Within DFT-PBE, Nb₂TaHfSi₄ (#47) (at 20 GPa) is found to have a N(E) within ~0.2 eV of E_F of 0.453 states/eV per atom. Mg₂Sn (dimagnesium stannide) (#194) (on the lattice of Ti2Sn) was studied in revPBE (remark: doubtful), where its N(E) within ~0.2 eV of E_F equals 0.237 states/eV per atom. Within DFT-PBEsol, CdCs₄AsP (#160) is found to have a Debye temperature derived from elastic moduli of 113.7 K. BN (boron nitride) (#187) (+3% biaxial strain in the (0001) plane) was studied in rVV10, where its calculated energy gap equals 4.14 eV. In experiments on unstrained BN (P-6m2), the optical gap is 6.04 eV (deep-UV cryogenic micro-photoluminescence of the exciton). Within DFT-PBE, B2NP (R3m) is found to have a conduction-band effective mass of 0.41 m_e. A 2D form of GaIn₃Te₂Se₂ (+2% uniaxial strain in its plane, at right angles to a shortest lattice vector) was studied in PBE+D3, where its conduction-band effective mass equals 0.18 m_e. Within DFT-PBEsol, RhCuAl2 (P4/mmm) (+1% biaxial strain in the (001) plane) is found to have a volume per atom of 13.2 A^3/atom. orthorhombic lithium magnesium nitride (-4.5% biaxial strain in the (100) plane, other dimensions held) was studied in DFT-PBEsol, where its ⟨d_NN⟩ equals 2.024 Å, its distance from magnesium to the closest atom in its first coordination shell equals 2.051 Å and its largest Mg–ligand distance in the first coordination shell equals 2.131 Å.